Calculated properties

DFT (PBEsol) run on ZrLiPb2 [P4/nmm] finished: D(E) averaged from about 0.2 eV below to about 0.2 eV above EF = 0.540 states/eV per atom
PET-OMAD-S (machine-learned potential) run on ordered Cd0.5Hg0.5S [P3m1] finished: E_f = -0.4 eV atom⁻¹
PBE0@PBE run on Ge2BiSb3Te8, 2D form, biaxial in-plane strain ε = +1.5% (remark: doubtful) finished: valence band maximum below the vacuum level = 5.2 eV
HSE06@PBE run on BiPF10 [P-1], +3% biaxial strain in (010), no Poisson relaxation finished: computed VBM–CBM gap = 3.9 eV
GFN1-xTB (tight binding) run on hexagonal-diamond Ge [P63/mmc], +1.6% uniaxial deformation along [11-20] (remark: without LO-TO splitting) finished: top zone-centre optical mode = 229 1/cm [observed: unstrained Ge (4-layer polytype, P63/mmc): highest zone-centre phonon = 299 cm⁻¹ (powder, Raman)]
PBE+D3 run on PbBaO2S [P4/mmm] finished: computed VBM–CBM gap = 0.0 eV
RPBE run on VN [Fm-3m] finished: volume per atom = 9 A^3/atom [observed: volume = 8.82 Å³/atom (293 K, diffraction)]
DFT-LDA run on MoWS2Se2 [Pm] (remark: doubtful) finished: electron band mass = 0.54 mₑ
DFT (PBEsol) run on VPtSi [P63/mmc] finished: net spin moment = 0.1 Bohr magnetons per atom
WC run on Cd2SSe, sheet (remark: doubtful) finished: valence band maximum below the vacuum level = 4.9 eV
DFT (PBE) run on Hf2TaS5Se [P3m1], +3% uniaxial strain along [1-100] finished: D(E) averaged from about 0.2 eV below to about 0.2 eV above EF = 0.278 states/eV per atom
DFT (PBEsol) run on rutile NiF2 [P42/mnm] finished: largest local spin magnetic moment μ_spin = 1.584 Bohr magnetons [observed: ordered moment = 1.96 μB (rutile with small orthorhombic distortion below TN, single crystal, for Ni, 10 K, high-energy nonresonant magnetic x-ray diffraction)]
MACE-MPA-0 (machine-learned potential) run on Fe4Sr4O11 [Cmmm], -2% uniaxial deformation along [001] finished: strain energy Es = 3.657 meV/atom, σ_uniaxial (tensile > 0) = -4.581 GPa
WC run on ordered In0.5Al0.5N [P3m1], (0001)-plane biaxial strain: +1.6% finished: volume per atom = 13 A^3/atom
SCAN run on HfLaN2 [P4/mmm] finished: computed VBM–CBM gap = 0.0 eV
DFT (PBE) run on SrPbTi2O6 [Fm-3m], -0.75% uniaxial strain along [111] finished: volume per atom = 12 A^3/atom
DFT (PBEsol) run on TiSnBa2O6 [Amm2], +0.5% uniaxial deformation along [001] finished: electron band mass = 0.43 mₑ
MS2 run on MnP-type PtGe (remark: doubtful: it includes the strain energy of another functional's geometry) finished: E_f = -0.5 eV atom⁻¹ [observed: formation enthalpy = -90.79 kJ/mol (direct synthesis calorimetry)]
revPBE run on NiCu2Ag [F-43m] finished: volume per atom = 14 A^3/atom
HSE06@PBE run on Al2YLaO6 [R32] finished: computed VBM–CBM gap = 6.7 eV
DFT (PBE) run on tetrataenite (FeNi), (001)-plane biaxial strain: +0.5% (remark: without LO-TO splitting) finished: top zone-centre optical mode = 284 1/cm
HSE06 hybrid DFT run on Ti2LaKO6 [P4/mmm] (remark: doubtful: it includes the strain energy of another functional's geometry) finished: ΔE vs. Pmm2 order = 21.55 meV/atom
vdW-DF-cx run on ordered Hf0.5Zr0.5S2 [P21/m] finished: volume per atom = 20 A^3/atom
PBE+D3(BJ) run on CrO3 [Ama2], -0.75% uniaxial deformation along [001] finished: largest O–ligand distance in the first coordination shell = 1.756 angstrom, mean ε_trans = 0.160 %